Simulation summary

An ultrathin sheet of Ga2InTeSe2 (uniaxial strain ε_yy = +3%, y in-plane and ⊥ shortest lattice vector) was studied in SCAN, where its calculated lowest direct bandgap equals 1.355 eV. Within PBEsol, BaC2 (C2/m) is found to have a calculated lowest direct bandgap of 2.717 eV. C10H10O2S2 (C2/c) (-1.5% biaxial strain in the (010) plane) was studied in HSE06+D3, where its calculated lowest direct bandgap equals 4.784 eV, its energy difference ΔE with respect to the unstrained lattice equals 0.591 meV atom⁻¹ and its mean in-plane stress σ_∥ (positive = tensile) equals -0.472 GPa. Within PBEsol, B7N2P5 (I-4m2, No. 119) is found to have a calculated lowest direct bandgap of 0.383 eV. Within TASK, ordered In0.4Al0.6P0.2As0.8 (Imm2, No. 44) (+3% (001) biaxial strain, out-of-plane dimension fixed) is found to have a calculated lowest direct bandgap of 2.008 eV. tetragonal hafnium oxide (+0.8% uniaxial strain parallel to [110]) was studied in HSE12, where its calculated lowest direct bandgap equals 6.900 eV. In experiments on unstrained HfO2 (phase not stated), the smallest direct gap is 5.9 eV. C13H16Ru (P-1, No. 2) (under an applied pressure of 2 GPa) was studied in LDA, where its calculated lowest direct bandgap equals 3.088 eV. Sc2Ge2O5 (P-3m1) was studied in GW (G0W0@r2SCAN), where its calculated lowest direct bandgap equals 1.591 eV and its median optical transition energy equals 5.849 eV. Within HSE06, ZnCa3O4 (Amm2, No. 38) is found to have a calculated lowest direct bandgap of 3.949 eV and a median optical transition energy of 10.08 eV. NaBaP (F-43m) was studied in BLYP, where its calculated lowest direct bandgap equals 1.776 eV. Within GW (G0W0@HSE06), CdLiAgSiS4 (I-4, No. 82) is found to have a calculated lowest direct bandgap of 3.638 eV. Within HSE06, silver lanthanum tungstate (I-4, No. 82) (+0.5% uniaxial strain parallel to [110]) is found to have a calculated lowest direct bandgap of 4.778 eV, an energy difference ΔE with respect to the unstrained lattice of 0.060 meV atom⁻¹ and a longitudinal stress in uniaxial tension (+) or compression (−) of 0.385 GPa. Sr2SnH8 (C2/m) (-2% biaxial strain in the (001) plane) was studied in HSE06, where its calculated lowest direct bandgap equals 3.653 eV, its energy difference ΔE with respect to the unstrained lattice equals 2.638 meV atom⁻¹ and its mean in-plane stress σ_∥ (positive = tensile) equals -1.333 GPa. An ultrathin sheet of ordered GeSe0.5Te0.5 (biaxial strain ε_∥ = -1.5%) was studied in HSE06, where its calculated lowest direct bandgap equals 1.198 eV, its energy difference ΔE with respect to the unstrained lattice equals 3.759 meV atom⁻¹ and its average in-plane stress σ_2D (+ tensile, − compressive) equals -0.820 N/m. Within HSE06, ytterbium(II) iodide (Pnnm, No. 58) (remark: 4f levels left out) is found to have a calculated lowest direct bandgap of 4.653 eV, a G_VRH of 9.72 GPa, a Hill-averaged Young's modulus of 24.59 GPa, a ν_H of 0.265, a longitudinal wave velocity of the polycrystalline aggregate of 2.303 km s⁻¹ and a v_t (polycrystal) of 1.302 km s⁻¹. Within WC, NiAs-type magnesium telluride (P63/mmc, No. 194) is found to have a calculated lowest direct bandgap of 1.915 eV. As measured, MgTe (F-43m) has a band gap of 3.5 eV (quoted in the Experimental column of Table 1). Within SCAN, Ca4H6BrCl (C2/m, No. 12) is found to have a calculated lowest direct bandgap of 2.370 eV. Within HSE06, ordered Zr0.5Ti0.5PdSi (R3m, No. 160) (+2.4% (11-20) biaxial strain, out-of-plane dimension fixed) is found to have a calculated lowest direct bandgap of 1.618 eV, a median optical transition energy of 3.360 eV, an energy difference ΔE with respect to the unstrained lattice of 20.97 meV atom⁻¹ and a mean in-plane stress σ_∥ (positive = tensile) of 7.769 GPa. orthorhombic CaZrO3 (Pnma) (+0.8% biaxial strain in the (010) plane) was studied in HSE06, where its calculated lowest direct bandgap equals 5.623 eV, its energy difference ΔE with respect to the unstrained lattice equals 1.477 meV atom⁻¹ and its mean in-plane stress σ_∥ (positive = tensile) equals 2.774 GPa. AgGaTe2 (I-42d) was studied in TM, where its calculated lowest direct bandgap equals 0.649 eV. As measured, AgGaTe2 (I-42d) has a band gap of 1.32 eV (chalcopyrite, direct). Within CAM-B3LYP, ZnMg5S4Te2 (P3m1, No. 156) is found to have a calculated lowest direct bandgap of 4.413 eV. Within HISS, C9H10As2 (P21, No. 4) is found to have a calculated lowest direct bandgap of 4.585 eV and a hole effective mass (harmonic mean over directions) of 4.581 m₀. Within HSE06, ordered In0.25Al0.75Sb0.75As0.25 (P3m1, No. 156) is found to have a calculated lowest direct bandgap of 0.333 eV. Within HSE06, brannerite-type ZnV2O6 (C2/m) (+1.5% biaxial strain in the (010) plane) is found to have a calculated lowest direct bandgap of 3.746 eV. As measured, unstrained ZnV2O6 (C2/m) has a smallest direct gap of 2.6 eV (powder, diffuse reflectance).